{"formula": "NbHf3O8", "sg": "Pm-3m", "xc": "PBEsol", "cell volume per atom [Å^3/atom]": 10}
{"formula": "SnTiBa2O6", "sg": "P4/mmm", "xc": "PBE", "ρ [g/cm^3]": 6.414, "⟨dNN⟩ [Å]": 2.192, "lattice parameter along the a axis [Å]": 4.119, "lattice constant c [Å]": 8.197, "average Ba-site bond length (12 nearest neighbors) [Å]": 2.908}
{"formula": "alpha-tin", "sg": "Fd-3m", "case": "at 2 GPa", "xc": "PBE", "DOS(EF) [states/eV per atom]": 0.054}
{"formula": "Sb2S3 (antimony trisulfide)", "case": "free-standing 2D crystal, on the lattice of Sb2Se3", "xc": "HSE06@PBE", "electron affinity χ [eV]": 4.4}
{"formula": "Ir3RuO8", "sg": "R-3", "xc": "MACE-MPA-0 (machine-learned potential)", "cell volume per atom [Å^3/atom]": 10}
{"formula": "sinoite (disilicon dinitride oxide)", "case": "+2% uniaxial strain along [100]", "xc": "PET-MAD-S 1.6 (machine-learned potential)", "cell volume per atom [Å^3/atom]": 12, "expt.": "unstrained Si2N2O (Cmc21): volume = 11.76 Å³/atom (diffraction)"}
{"formula": "HfZr3O8", "sg": "Amm2", "case": "-0.5% biaxial strain in the (010) plane", "xc": "r2SCAN", "strain energy per atom [meV/atom]": 0.654, "mean in-plane stress σ∥ (positive = tensile) [GPa]": -1.545}
{"formula": "CuAl3", "sg": "R-3m", "xc": "PBE", "cell volume per atom [Å^3/atom]": 15}
{"formula": "NbBiCs4Cl12", "sg": "R-3m", "xc": "r2SCAN", "orientationally averaged effective hole mass (harmonic average) [m_0]": 2.890}
{"formula": "Ta3PdSi4", "sg": "Pm", "xc": "vdW-DF-cx", "remark": "doubtful: it includes the strain energy of another functional's geometry", "formation energy per atom [eV/atom]": -0.3}
{"formula": "SnSi5Ge6", "sg": "P3m1", "xc": "PBE", "remark": "doubtful: it includes the strain energy of another functional's geometry", "formation energy per atom [eV/atom]": 0.1}
{"formula": "AlSb", "sg": "F-43m", "xc": "LDA", "average electronic part of the relative permittivity": 11.81, "orientationally averaged refractive index in the long-wavelength limit": 3.436, "optical birefringence (extraordinary minus ordinary)": 0.000, "expt.": "electronic permittivity = 10.24, refractive index = 3.2 (298 K)"}
{"formula": "HfZrSe4", "sg": "P21/m", "xc": "PBEsol", "electron band mass [m_0]": 0.33}
{"formula": "Ga3N2P", "sg": "P3m1", "case": "-1% biaxial strain in the (0001) plane", "xc": "PET-OMAD-S (machine-learned potential)", "cell volume per atom [Å^3/atom]": 14}
{"formula": "MgZnAl4O8", "sg": "F-43m", "xc": "PBE+D4", "electron band mass [m_0]": 0.36}
{"formula": "NaAuRe2O8", "sg": "I-4", "case": "at 6 GPa", "xc": "PBE", "remark": "doubtful", "orientationally averaged effective hole mass (harmonic average) [m_0]": 3.677}
{"formula": "rocksalt titanium nitride", "sg": "Fm-3m", "case": "+0.75% biaxial strain in the (001) plane", "xc": "GFN1-xTB (tight binding)", "remark": "without LO-TO splitting", "highest Γ-point phonon frequency [cm⁻¹]": 302}
{"formula": "TiZr2Pb3O9", "sg": "Amm2", "xc": "PBE", "remark": "doubtful", "electron band mass [m_0]": 1.92}
{"formula": "Cu7LiO4", "sg": "C2/m", "xc": "PBE+D3(BJ)", "calculated Eg (direct) [eV]": 0.914}
{"formula": "Hf4In2BO", "sg": "P-3m1", "xc": "PBEsol", "DOS(EF) [states/eV per atom]": 0.491}
{"formula": "AlInYN3", "sg": "P4mm", "xc": "PBE0", "remark": "doubtful: the step to a band edge, which was taken from another method's bands, may not hold here", "calculated Eg (direct) [eV]": 2.016}
{"formula": "PbSnPAs", "sg": "R3m", "xc": "LDA", "cell volume per atom [Å^3/atom]": 28}
{"formula": "1T-tin diselenide", "sg": "P-3m1", "case": "+1.5% uniaxial strain along [11-20]", "xc": "revPBE+D3(BJ)", "lowest Γ-point phonon frequency excluding acoustic modes (imaginary reported as negative) [cm⁻¹]": 135.5}
{"formula": "GaAlAs2", "sg": "Pmn21", "xc": "GFN1-xTB (tight binding)", "energy relative to the Pm ordering [meV/atom]": -1.333}